PBE+D3 predicts that a (0001) surface slab of trigermanium tetranitride (Ge<sub>3</sub>N<sub>4</sub>) (roughly 8 Å in thickness, outermost N sites occupied by Sb) has an ionization energy of 4.9 eV.

PBEsol predicts that W3TaMo2B2P2 [Pm] has a volume of 13 Å³/atom.

PBEsol predicts that rhombohedral MgZr (11-20) [R-3m] (10.6 Å thick) has a density of states within about 0.2 eV of the Fermi level of 0.979 states/eV per atom.

r2SCAN gives rhombohedral ordered AlSb<sub>0.5</sub>As<sub>0.5</sub> [R3m] a lattice constant a of 4.193 Å, a lattice constant c of 41.18 Å, a density of 3.983 g/cm³, a mean distance to the nearest neighbour of 2.529 Å and a mean distance from Al to its 4 nearest neighbours of 2.572 Å.

optB88-vdW gives the (110) surface of KNaH2 [P4/mmm] (15.4 Å film) a surface energy of 0.2 J/m2.

PBEsol gives a neutral Si-site vacancy (VSi) (site 3 of 3) in monoclinic ordered Ge<sub>1.5</sub>Si<sub>1.5</sub>N<sub>4</sub> [Pm] (28 atoms per supercell) (remark: doubtful) a largest spin moment on one atom of 0.333 μB.

PBEsol gives tetragonal ordered Hf<sub>0.5</sub>Zr<sub>0.5</sub>O<sub>2</sub> [I4<sub>1</sub>/a] a density of 8.403 g/cm³, a mean distance to the nearest neighbour of 2.070 Å, a lattice constant a of 5.056 Å, a lattice constant c of 10.32 Å, a mean distance from Hf to its 4 nearest neighbours of 2.070 Å and a mean distance from Zr to its 4 nearest neighbours of 2.070 Å.

PBE0@PBE predicts that a sheet of 2H-SnS2 [P-3m1] (1 layer) has a calculated band gap of 3.1 eV. When SnS2 (P-3m1) is measured, the band gap is 2.27 eV (monolayer).

r2SCAN gives Co substituting for Pt (CoPt) in pyrite-type platinum diantimonide (1 of 8 replaced) a lattice constant a of 6.469 Å, a mean distance from the doped site to its 6 nearest neighbours of 2.578 Å and a change in volume per atom of -1.514 %.

MACE-MPA-0+D3(BJ) (machine-learned potential) gives an ultrathin sheet of trigonal ordered In<sub>0.5</sub>Ga<sub>0.5</sub>S [P3m1] (1L) a cleavage energy of 0.3 J/m2.

r2SCAN gives Ga replacing Pb (Ga_Pb) (next to 3 S and 3 Te) in Pb3 S1 Se1 Te1 [P3m1] (site fraction 1/12) a lattice constant a of 4.392 Å, a lattice constant c of 10.69 Å, a mean distance from the doped site to its 6 nearest neighbours of 2.906 Å and a change in volume per atom of -1.333 %.

SevenNet-l3i5 (machine-learned potential) predicts that Mn substituting for Fe (MnFe) in tetragonal FePt<sub>2</sub>Co [P4/mmm] (1 of 8 replaced) has a substitution energy of 0.3 eV.

r2SCAN gives tetragonal RbZn<sub>4</sub>As<sub>3</sub> [P4/mmm] a lattice constant a of 4.153 Å and a lattice constant c of 10.42 Å. In experiments on RbZn4As3 (P4/mmm), a = 4.171, c = 10.355 Å (200 K, diffraction).

rev-vdW-DF2 gives HfTiSi2C4 [P3m1] a mean electron mass of 0.57 m_e.

PET-OMAD-S (machine-learned potential) predicts that orthorhombic WMoGe<sub>2</sub>Si<sub>2</sub> (100) [Cmmm] (4.7 Å thick) has a surface energy of 1.9 J/m2.

PBEsol gives rhombohedral ordered Mg<sub>0.5</sub>Cd<sub>0.5</sub>Te (11-20) [R3m] (9.2 Å thick) a mean distance to the nearest neighbour of 2.749 Å, a distance between the film's outermost nuclei of 7.344 Å and a shortest distance between two atoms of 2.739 Å.

AM05 predicts that the (001) surface of KNiS2 [C2/c] (5.1 Å film) has a density of states within about 0.2 eV of the Fermi level of 1.384 states/eV per atom.

LDA gives a neutral O vacancy in Ag5SnPbO6 [P312] (26-atom cell, from the pure elements) (remark: doubtful: it includes the strain energy of another functional's geometry) a defect formation energy of 2.5 eV.

PBEsol gives orthorhombic ordered Al<sub>0.5</sub>Ga<sub>0.5</sub>P [Pmmn] a density of states within about 0.2 eV of the Fermi level of 0.447 states/eV per atom.

PW91 predicts that a (101) slab of tetragonal strontium iron arsenide (SrFe<sub>2</sub>As<sub>2</sub>) [I4/mmm] (11.1 Å thick) (remark: doubtful: it includes the strain energy of another functional's geometry) has a surface energy of 1.2 J/m2.

PBEsol gives O substituting for N (ON) (next to 4 Sc and 2 Y) in orthorhombic Y<sub>2</sub>Sc<sub>3</sub>N<sub>5</sub> [Immm] (1 of 15 replaced) a substitution energy of -3.3 eV.

LDA+U predicts that monoclinic CrMoO<sub>6</sub> [Pm] (remark: doubtful: it relaxed to a cell whose proportions differ from the given one's by over 8%) has a volume of 14 Å³/atom.

PET-OMat-S (machine-learned potential) predicts that TaNiAl2 [I-4m2] has a volume of 15 Å³/atom.

PBEsol predicts that B11 TiCu (101) (13.8 Å thick) has a density of states within about 0.2 eV of the Fermi level of 0.834 states/eV per atom.

PBE+D3(BJ) gives rhombohedral Mg<sub>2</sub>GeSiO<sub>6</sub> [R3] a volume of 10 Å³/atom.

PBEsol gives monoclinic BiSbSTe<sub>2</sub> [Pm] a bulk modulus of 28 GPa.

r2SCAN gives trigonal hafnium(IV) telluride (HfTe<sub>2</sub>) [P-3m1] a density of states within about 0.2 eV of the Fermi level of 0.228 states/eV per atom and a mean Fermi velocity of 4.632 10⁵ m/s.

PET-MAD-S 1.6 (machine-learned potential) predicts that rhombohedral Cd<sub>2</sub>AsCl (11-20) [R3m] (8.8 Å thick) has a surface energy of 0.2 J/m2.

r2SCAN predicts that ZrGeHf4O12 [I222] has a volume of 23 Å³/atom.

WC gives Cl substituting for O (ClO) in tetragonal Ba<sub>2</sub>CuO<sub>2</sub>Se [P4/mmm] (1 of 8 replaced) (remark: doubtful) a density of states within about 0.4 eV of the Fermi level of 0.176 states/eV per atom.

HSE06+D3(BJ) gives a neutral Ga-site vacancy (VGa) in zinc-blende gallium monophosphide [F-43m] (32 atoms per supercell) (remark: doubtful: the moment doesn't fit the electron count, so bands are partly filled on this k-mesh) a calculated widest gap near the Fermi level of 1.704 eV, a calculated gap between filled and empty levels of 0.000 eV, a net spin moment of the cell of 0.750 μB and a largest spin moment on one atom of 0.092 μB. Experimentally, undoped GaP (F-43m) has a band gap of 2.24 eV (300 K).

MACE-MPA-0 (machine-learned potential) predicts that hexagonal CoAg (11-20) [P-6m2] (5.3 Å thick) has a surface energy of 0.9 J/m2.